Remeika phase Nd3Rh4Sn13: theory against experiment

Volume: calculated: DFT-r2SCAN 23.17 Å³/atom | experiment: 22.64 Å³/atom (diffraction)